Within DFT-PBEsol, HfTiZr2O8 in I-42m ((001)-plane biaxial strain: +1.5%) (remark: without LO-TO splitting) is found to have a highest optical phonon frequency at Γ of 714 cm-1. Si2GeSn in P-4m2 ((001)-plane biaxial strain: +2%) was studied in GFN1-xTB (tight binding) (remark: without LO-TO splitting), where its highest optical phonon frequency at Γ equals 344 cm-1. SiGe in P2_1/m was studied in DFT-PBE (remark: without LO-TO splitting), where its highest optical phonon frequency at Γ equals 475 cm-1. Measurements on Si0.5Ge0.5 (diamond-type random alloy, Fd-3m) find a highest zone-centre phonon of 490 cm⁻¹ (film, 300 K, Raman scattering). Within MEAM (force field), hcp cobalt metal in P6_3/mmc ((0001)-plane biaxial strain: +1.6%) (remark: without LO-TO splitting) is found to have a highest optical phonon frequency at Γ of 268 cm-1. Within PET-OMAD-S (machine-learned potential), Sn3SeTe2 in P-3m1 (at 8 GPa) (remark: without LO-TO splitting) is found to have a highest optical phonon frequency at Γ of 161 cm-1. Within MACE-MPA-0 (machine-learned potential), In2PCl in Pmn2_1 (remark: without LO-TO splitting) is found to have a highest optical phonon frequency at Γ of 254 cm-1. Within DFT (LDA), Ga3AlP3Sb in Pmm2 (remark: without LO-TO splitting) is found to have a highest optical phonon frequency at Γ of 420 cm-1. In8PAs7 in R3 was studied in PET-OMat-S+D3(BJ) (machine-learned potential) (remark: without LO-TO splitting), where its highest optical phonon frequency at Γ equals 300 cm-1. α-elemental bismuth was studied in DFT-PBEsol (remark: without LO-TO splitting), where its highest optical phonon frequency at Γ equals 99 cm-1. Experiment gives it a highest zone-centre phonon of 2.9 THz (A7, A1g mode, pump-probe coherent phonon). Within DFT-r2SCAN, a 2D sheet of BiSbI6 (biaxially strained in plane by +1.6%) (remark: without LO-TO splitting) is found to have a highest optical phonon frequency at Γ of 161 cm-1. NaInFe4O8 in F-43m was studied in MACE-MPA-0 (machine-learned potential) (remark: not the ground state; without LO-TO splitting), where its highest optical phonon frequency at Γ equals 598 cm-1. Within r2SCAN+rVV10, Ca4Al2TaNbO12 in I4/mmm (remark: without LO-TO splitting) is found to have a highest optical phonon frequency at Γ of 1043 cm-1. Within DFT-PBE, Li2PbNAs in P4/mmm ((001)-plane biaxial strain: -1%) (remark: without LO-TO splitting) is found to have a highest optical phonon frequency at Γ of 540 cm-1. P2WO6 in Cmce was studied in DFT (LDA) (remark: without LO-TO splitting), where its highest optical phonon frequency at Γ equals 1044 cm-1. rutile FeF2 in P42/mnm (+2.25% shear strain between [110] and [001]) was studied in DFT-PBE (remark: without LO-TO splitting), where its highest optical phonon frequency at Γ equals 460 cm-1. Experimentally, unstrained FeF2 (P42/mnm) has a highest zone-centre phonon of 494 cm⁻¹ (Raman). Cd2STe in P3m1 ((0001)-plane biaxial strain: +4.5%) was studied in DFT-PBEsol (remark: without LO-TO splitting), where its highest optical phonon frequency at Γ equals 251 cm-1.